Simulation summary

Ge₁₀SiSn [No. 6]
functional: r2SCAN
unit-cell edge length a: 7.019 angstrom
lattice parameter b: 4.049 angstrom
unit-cell edge length c: 9.924 angstrom
volumetric mass density: 5.140 g/cm³
mean nearest-neighbour distance: 2.450 angstrom
β (conventional cell): 90.02 degrees

ordered Hf₀.₂₅Zr₀.₇₅Se₂ [No. 164], (0001) biaxial strain, ε = +1.5%
functional: PBE+D3(BJ)
unit-cell edge length a: 7.581 angstrom
unit-cell edge length c: 6.009 angstrom
volumetric mass density: 6.019 g/cm³
mean nearest-neighbour distance: 2.685 angstrom
shortest Hf–neighbor distance in the first coordination shell: 2.678 angstrom
maximum distance from Hf to its first-shell neighbors: 2.678 angstrom

cubic perovskite BaGeO₃, at 8 GPa
functional: r2SCAN
unit-cell edge length a: 3.865 angstrom
volumetric mass density: 7.422 g/cm³
mean nearest-neighbour distance: 2.092 angstrom
shortest Ge–neighbor distance in the first coordination shell: 1.932 angstrom
maximum distance from Ge to its first-shell neighbors: 1.932 angstrom
volume change: -4.228 %
observed: BaGeO3 (hexagonal) at ambient pressure: density 4.73 g/cm³

AlIn₄P₂Sb₃ [No. 160], (0001) biaxial strain, ε = +2.25%
functional: PBEsol
unit-cell edge length a: 4.466 angstrom
unit-cell edge length c: 53.19 angstrom
volumetric mass density: 4.953 g/cm³
mean nearest-neighbour distance: 2.665 angstrom
shortest In–neighbor distance in the first coordination shell: 2.539 angstrom
maximum distance from In to its first-shell neighbors: 2.806 angstrom

HfN₄Nb₂Zr [No. 47], (100) biaxial strain, ε = +2.25%
functional: PBE
unit-cell edge length a: 3.114 angstrom
lattice parameter b: 4.595 angstrom
unit-cell edge length c: 6.507 angstrom
volumetric mass density: 9.121 g/cm³
mean nearest-neighbour distance: 2.243 angstrom
shortest Zr–neighbor distance in the first coordination shell: 2.280 angstrom

L10 FePt, at 20 GPa
functional: PBE
unit-cell edge length a: 2.655 angstrom
unit-cell edge length c: 3.665 angstrom
volumetric mass density: 16.13 g/cm³
mean nearest-neighbour distance: 2.623 angstrom
shortest Fe–neighbor distance in the first coordination shell: 2.623 angstrom
maximum distance from Fe to its first-shell neighbors: 2.655 angstrom
observed: FePt (P4/mmm) at ambient pressure: a = 2.722, c = 3.7 Å (diffraction); FePt (tetraferroplatinum, P4/mmm) at ambient pressure: density 15.07 g/cm³

ordered Ga₀.₅Al₀.₅N [No. 156], (0001) biaxial strain, ε = -2%
functional: PBEsol
unit-cell edge length a: 3.085 angstrom
unit-cell edge length c: 5.152 angstrom
volumetric mass density: 4.877 g/cm³
mean nearest-neighbour distance: 1.892 angstrom
shortest Ga–neighbor distance in the first coordination shell: 1.914 angstrom
maximum distance from Ga to its first-shell neighbors: 1.953 angstrom

MoReS₈W₂ [No. 156], ε_[11-20] = +2.4%, uniaxial
functional: PBE+D3(BJ)
unit-cell edge length a: 3.159 angstrom
unit-cell edge length c: 23.93 angstrom
volumetric mass density: 7.181 g/cm³
mean nearest-neighbour distance: 2.395 angstrom
shortest W–neighbor distance in the first coordination shell: 2.401 angstrom
maximum distance from W to its first-shell neighbors: 2.420 angstrom

wurtzite FH₄N, (0001) biaxial strain, ε = +0.5%
functional: LDA
unit-cell edge length a: 4.363 angstrom
unit-cell edge length c: 6.990 angstrom
volumetric mass density: 1.067 g/cm³
mean nearest-neighbour distance: 1.148 angstrom
shortest H–neighbor distance in the first coordination shell: 1.059 angstrom
maximum distance from H to its first-shell neighbors: 1.060 angstrom
observed: unstrained FH4N (solid, P63mc): density 1.009 g/cm³ (298 K, hexagonal); unstrained FH4N (wurtzite, P63mc): a = 4.439, c = 7.163 Å (X-ray diffraction)

Co₂FeNi [No. 12], ε_[010] = +1.5%, uniaxial
functional: PBE
unit-cell edge length a: 8.285 angstrom
lattice parameter b: 2.533 angstrom
unit-cell edge length c: 4.352 angstrom
volumetric mass density: 8.585 g/cm³
mean nearest-neighbour distance: 2.492 angstrom
shortest Ni–neighbor distance in the first coordination shell: 2.491 angstrom

O₆Sn₂TiZr [No. 99]
functional: PBE
unit-cell edge length a: 5.569 angstrom
unit-cell edge length c: 4.613 angstrom
volumetric mass density: 5.485 g/cm³
mean nearest-neighbour distance: 2.005 angstrom
shortest O–neighbor distance in the first coordination shell: 1.717 angstrom
maximum distance from O to its first-shell neighbors: 2.111 angstrom

AlB₂N₃ [No. 36], at 12 GPa
functional: r2SCAN
unit-cell edge length a: 2.687 angstrom
lattice parameter b: 14.49 angstrom
unit-cell edge length c: 4.289 angstrom
volumetric mass density: 3.603 g/cm³
mean nearest-neighbour distance: 1.594 angstrom
shortest Al–neighbor distance in the first coordination shell: 1.796 angstrom